Task: estimate the r2SCAN+U result for cubic ZrHfBa2O6 in Fm-3m.
Answer: formation enthalpy -3.71 eV atom⁻¹

Task: estimate the r2SCAN+U result for FeV2O6 in C2/c.
Answer: formation enthalpy -2.19 eV atom⁻¹
In the lab, FeV2O6 (phase not stated) shows a formation enthalpy of -1899 kJ/mol (298 K).

Q: What does HSEsol give for cubic AgMgAs in F-43m?
A: The formation enthalpy is -0.41 eV atom⁻¹.

Task: estimate the r2SCAN+D4 result for SiH2Br2 in P21/m.
Answer: formation enthalpy -0.46 eV atom⁻¹

Task: estimate the r2SCAN+rVV10 result for Fe(OH)Cl2·H2O in P-1.
Answer: formation enthalpy -1.16 eV atom⁻¹

Q: What does r2SCAN+rVV10 give for cubic Tl3NaCl4 in I-43m?
A: The formation enthalpy is -1.40 eV atom⁻¹.

Q: What does r2SCAN give for MnCrO4 in Cmcm?
A: The formation enthalpy is -1.98 eV atom⁻¹.

Q: What does r2SCAN give for orthorhombic AlKSCl2 in Ima2?
A: The formation enthalpy is -1.78 eV atom⁻¹.

Q: What does HSE06 give for monoclinic LuPbO2Cl in P21/m?
A: The formation enthalpy is -2.38 eV atom⁻¹.

Q: What does r2SCAN give for tetragonal Co2CeP2 in P4/nmm?
A: The formation enthalpy is -1.03 eV atom⁻¹.

Q: What does PBE give for rhombohedral WS2 in R3m?
A: The formation enthalpy is -0.83 eV atom⁻¹.
Measurements on WS2 (P63/mmc) find a formation enthalpy of -62 kcal/mol (298 K).

Q: What does r2SCAN give for tetragonal CdKRb2F5 in P4/mmm?
A: The formation enthalpy is -2.77 eV atom⁻¹.

Q: What does r2SCAN+U give for monoclinic CrMn2O4 in C2/c?
A: The formation enthalpy is -2.19 eV atom⁻¹.

Task: estimate the r2SCAN+U result for orthorhombic MoVKF6 in Ima2.
Answer: formation enthalpy -2.93 eV atom⁻¹

Q: What does HSEsol give for α-HfNBr?
A: The formation enthalpy is -1.88 eV atom⁻¹.

Task: estimate the r2SCAN result for rhombohedral Fe4YGd in R-3m.
Answer: formation enthalpy 0.02 eV atom⁻¹

Task: estimate the r2SCAN result for CuScS2 in P-3m1.
Answer: formation enthalpy -1.40 eV atom⁻¹

Q: What does r2SCAN give for orthorhombic MnLi2S2 in Fdd2?
A: The formation enthalpy is -1.33 eV atom⁻¹.

Task: estimate the HSE06+D3 result for tetragonal ZrSiTe in P4/nmm.
Answer: formation enthalpy -1.03 eV atom⁻¹

Q: What does r2SCAN give for monoclinic MnCuF4 in C2/m?
A: The formation enthalpy is -2.38 eV atom⁻¹.

Q: What does r2SCAN give for cubic InAu4Sm in F-43m?
A: The formation enthalpy is -0.49 eV atom⁻¹.

Task: estimate the r2SCAN+rVV10 result for rhombohedral Ac2Rb2SeS3 in R3m.
Answer: formation enthalpy -2.16 eV atom⁻¹

Task: estimate the r2SCAN result for cubic Ga2IrRh in Fm-3m.
Answer: formation enthalpy -0.59 eV atom⁻¹

Q: What does r2SCAN give for orthorhombic CaLiN in Cmcm?
A: The formation enthalpy is -0.73 eV atom⁻¹.
Measurements on CaLiN (Pnma) find a formation enthalpy of -217 kJ/mol, or -0.749 eV/atom (powder, high-temperature oxide melt drop solution calorimetry).

Q: What does r2SCAN+U give for K2MgFeF6 in Immm?
A: The formation enthalpy is -3.19 eV atom⁻¹.

Q: What does r2SCAN+rVV10 give for trigonal Co2PbCsO6 in P312?
A: The formation enthalpy is -1.25 eV atom⁻¹.

Q: What does r2SCAN+rVV10 give for monoclinic H12O20K3LiS4 in Pc?
A: The formation enthalpy is -1.48 eV atom⁻¹.

Task: estimate the rev-vdW-DF2 result for RbOH·H2O in Cmc21.
Answer: formation enthalpy -1.27 eV atom⁻¹
When RbOH(H2O) (phase not stated) is measured, the formation enthalpy is -177.8 kcal/mol (298 K).

Q: What does r2SCAN+rVV10 give for Cs4RbAgBi2 in R-3m?
A: The formation enthalpy is -0.47 eV atom⁻¹.

Task: estimate the r2SCAN+rVV10 result for rhombohedral FeAgSe2 in R3m.
Answer: formation enthalpy -0.18 eV atom⁻¹

Task: estimate the r2SCAN+rVV10 result for ZrMnPO in P4/nmm.
Answer: formation enthalpy -1.91 eV atom⁻¹

Task: estimate the r2SCAN+rVV10 result for cubic TcTa2Ti in F-43m.
Answer: formation enthalpy -0.17 eV atom⁻¹